With r2SCAN, we obtain for Ti$_2$NbSi$_2$ (P4/mbm, tetragonal) (uniaxial [110] strain of -3%) a V/N of 15.2 Å³ per atom. With MS1, we obtain for ordered Mg$_{0.4}$Cd$_{0.6}$S (R3m, rhombohedral) (under biaxial strain of +1.5% in the (0001) plane) a V/N of 25.0 Å³ per atom. With rVV10, we obtain for Sn$_4$TiS$_4$Se$_6$ (P3m1, trigonal) a lowest Γ-point phonon frequency excluding acoustic modes (imaginary reported as negative) of -51.91 cm-1. Calculations on GeZr$_2$O$_6$ (Cm, monoclinic) with r2SCAN yield a V/N of 12.5 Å³ per atom. Calculations on WTaCu$_2$ (P$\bar{6}$m2, hexagonal) with EAM (force field) (remark: without LO-TO splitting) yield a maximum zone-center phonon frequency (no LO-TO splitting) of 224 cm-1. Calculations on Pb8SSe3Te4 (R-3m) with PBEsol yield a ΔE$_f$ of -0.45 eV/atom. Calculations on Pb$_7$SnS$_8$ (Fm$\bar{3}$m, cubic) with PET-OMat-S (machine-learned potential) (remark: without LO-TO splitting) yield a maximum zone-center phonon frequency (no LO-TO splitting) of 230 cm-1. With HSE06, we obtain for KAuS$_3$ (C2/c, monoclinic) a unit-cell parameter a of 6.460 Å, a b of 12.44 Å, a unit-cell edge length c of 7.515 Å, a D$_{calc}$ of 3.697 g/cm3, a ⟨d$_{NN}$⟩ of 2.351 Å and an angle between the a and c axes of the conventional cell of 98.89 °. With HISS, we obtain for Ti$_2$Rh$_4$SiGe (Cmmm, orthorhombic) (under biaxial strain of -0.75% in the (001) plane) (remark: without LO-TO splitting) a maximum zone-center phonon frequency (no LO-TO splitting) of 379 cm-1. With r2SCAN, we obtain for Li$_3$ReO$_4$ (I$\bar{4}$2m, tetragonal) (at 5 gigapascals) a V/N of 10.0 Å³ per atom. Calculations on Ra2ZrSnO6 (Fm-3m) with HSE06 yield a unit-cell parameter a of 8.390 Å, a D$_{calc}$ of 8.524 g/cm3, a ⟨d$_{NN}$⟩ of 2.266 Å and a Ra–neighbour distance averaged over the 12 closest atoms of 2.966 Å. With HSE06, we obtain for SrNbNO$_2$ (P4mm, tetragonal) a calculated E$_{gap}$ of 3.14 eV. As measured, SrNbNO2 (alloy, I4/mcm) has a band gap of 1.9 eV (optical absorption edge). With RS-DDH, we obtain for GaAl$_3$P$_2$As$_2$ (Pmm2, orthorhombic) a calculated lowest direct bandgap of 2.171 eV. With HSEsol, we obtain for ZrSi7 (Fm-3m) a calculated E$_{gap}$ of 0.00 eV. With LDA, we obtain for HfTa3Ga2N2 (P3m1) a density of states within about 0.2 eV of the Fermi energy of 0.396 states/eV per atom. With RPA@r2SCAN, we obtain for EuGe2-type barium silicide (remark: doubtful: it includes the strain energy of another functional's geometry) a ΔE$_f$ of -0.38 eV/atom. Measurements on BaSi2 (Pnma) find a formation enthalpy of -36.6 kcal/mol (298 K). With PBEsol, we obtain for Ti$_3$Au$_2$NiInAl$_2$ (Amm2, orthorhombic) a lowest Γ-point phonon frequency excluding acoustic modes (imaginary reported as negative) of 68.67 cm-1. Calculations on RhPS (P2$_1$3, cubic) (using the RhPSe cell parameters) with PBEsol+DMFT yield a largest long-lived d-shell local moment in the paramagnetic state of 0.000 Bohr magnetons and a max. instantaneous d moment of 1.189 Bohr magnetons. Calculations on AuGaO$_2$ (P6$_3$/mmc, hexagonal) with HSE06 yield a V/N of 12.0 Å³ per atom. With SOGGA, we obtain for MoCu$_2$Ni (P4/mmm, tetragonal) a density of states within about 0.2 eV of the Fermi energy of 1.595 states/eV per atom and a mean carrier speed at the Fermi energy of 2.331 10⁵ m/s. With r2SCAN-L, we obtain for TaAlSn (Imma, orthorhombic) a density of states within about 0.4 eV of the Fermi energy of 0.443 states/eV per atom. With mBEEF, we obtain for Cd$_4$Mg$_2$Se$_5$Te (P3m1, trigonal) (at 0.5 gigapascals) a V/N of 29.0 Å³ per atom. With HSE06, we obtain for Sc2FePd (P4/mmm) a V/N of 16.4 Å³ per atom. With PBEsol, we obtain for TaW$_3$Ag$_2$ (Cmmm, orthorhombic) a V/N of 16.3 Å³ per atom. Calculations on Ta$_2$Au (P4/nmm, tetragonal) with vdW-DF-cx (remark: doubtful: it includes the strain energy of another functional's geometry) yield a ΔE$_f$ of -0.13 eV/atom. Calculations on Ba$_2$AuAlO$_4$ (P4/mmm, tetragonal) with DD-r2SCANH yield a calculated E$_{gap}$ of 3.53 eV. With MACE-MPA-0 (machine-learned potential), we obtain for HfTaAlC (P$\bar{6}$m2, hexagonal) a bulk modulus of 161 GPa. With r2SCAN, we obtain for TaCo$_2$In (Fm$\bar{3}$m, cubic) (using the TaRu$_2$In cell parameters) a density of states within about 0.2 eV of the Fermi energy of 0.368 states/eV per atom, a mean carrier speed at the Fermi energy of 3.457 10⁵ m/s, a spin polarization near the Fermi level of 15.18 % and a largest local magnetic moment (spin contribution) of 1.284 Bohr magnetons. Calculations on AuAgF$_6$ (P312, trigonal) with PBEsol yield a V/N of 14.6 Å³ per atom. With PET-OMat-S (machine-learned potential), we obtain for V4CoZn (P4/mmm) (remark: doubtful: the cell is unstable against strain in DFT) an elastic stiffness c11 of 244.2 GPa, an elastic stiffness c12 of 99.78 GPa, an elastic stiffness c13 of 137.0 GPa, an elastic stiffness c33 of 236.4 GPa and an elastic stiffness c44 of 58.62 GPa. With HSE06, we obtain for Ba$_3$Li$_2$Zn (P4/mmm, tetragonal) a lowest Γ-point phonon frequency excluding acoustic modes (imaginary reported as negative) of 33.89 cm-1. Calculations on TiPt2S2Se4 (P3m1) (at 4 GPa) with PBEsol+DMFT yield a largest long-lived d-shell local moment in the paramagnetic state of 0.139 Bohr magnetons, a max. instantaneous d moment of 1.462 Bohr magnetons and a quasi-particle mass in units of the bare band mass of 1.121.